Calculated properties

ZrI4 (P2/c), -2.4% uniaxial strain along [100] by LDA -> volume per atom 38 Å^3/atom
As3 B1 Ga6 Sb4 (R3m) by PBE+D3(BJ) -> volume per atom 25 Å^3/atom
ScB7P8 (Imm2) by PBE+D3(BJ) -> volume per atom 14 Å^3/atom
Cl2 Co1 P2 Ti2 (Cm) by PBEsol -> volume per atom 17 Å^3/atom
C2 Si1 W1 (P6_3mc), under biaxial strain of -3.6% in the (10-10) plane by PBE -> volume per atom 11 Å^3/atom
hexagonal WO3 (P6/mmm), +3% uniaxial strain along [1-100] by PET-OMAD-S (machine-learned potential) -> volume per atom 15 Å^3/atom; vs measured: unstrained WO3 (P6/mmm): volume 14.99 Å³/atom (diffraction)
Hf1 S1 Se3 Ti1 (P3m1), +0.75% uniaxial strain parallel to [11-20] by PBE+D3(BJ) -> volume per atom 22 Å^3/atom
Al1 As2 Ga1 (P3m1), under biaxial strain of -1.5% in the (0001) plane by PET-OMAD-S+D3(BJ) (machine-learned potential) -> volume per atom 22 Å^3/atom
NbWO4 (Cmmm), -1.6% biaxial strain in the (100) plane by PET-MAD-S 1.6 (machine-learned potential) -> volume per atom 11 Å^3/atom
Cr1 N4 Nb1 W2 (P3m1), under biaxial strain of -2% in the (0001) plane by CHGNet 0.3.0 (machine-learned potential) -> volume per atom 10 Å^3/atom
Cu1 H1 O6 V2 (R3) by PET-MAD-S 1.6+D3(BJ) (machine-learned potential) -> volume per atom 9 Å^3/atom
Sn2GePb (Pmm2) by PBE+D3(BJ) -> volume per atom 34 Å^3/atom
iron monoxide (FeO) (Fm-3m), +3% uniaxial strain parallel to [111] by PBEsol -> volume per atom 10 Å^3/atom; vs measured: unstrained FeO (Fm-3m): volume 10.12 Å³/atom (298 K, diffraction)
La1 Ru3 Si2 (P6/mmm), under biaxial strain of +1% in the (10-10) plane by PBEsol -> volume per atom 16 Å^3/atom; vs measured: unstrained La1 Ru3 Si2 (P63/m): volume 16.55 Å³/atom (diffraction)
S10 Sn3 Ti2 (C2/m), +2.25% uniaxial strain parallel to [010] by PBE+D3(BJ) -> volume per atom 21 Å^3/atom
SnSiC2 (P-4m2) by PBE -> volume per atom 13 Å^3/atom
LiNi6Ge4 (R-3m) by PBE -> volume per atom 13 Å^3/atom
cubic spinel cobalt ferrite by MACE-MPA-0 (machine-learned potential) -> volume per atom 11 Å^3/atom
AuCuV2Te4 (P-6m2), at 15 GPa by SevenNet-0 (machine-learned potential) -> volume per atom 19 Å^3/atom
Sc4 Se3 Te3 (P2/m) by PBE+D3(BJ) -> volume per atom 26 Å^3/atom
SnSi7 (Amm2) by GFN1-xTB (tight binding) -> volume per atom 23 Å^3/atom
RuNi (P4/mmm) by PET-OMAD-S (machine-learned potential) -> volume per atom 12 Å^3/atom
Al1 As2 Ga3 P2 (Fmm2) by GFN1-xTB (tight binding) -> volume per atom 23 Å^3/atom
C2 Hf2 Ta1 V1 (Cm) by PBE -> volume per atom 14 Å^3/atom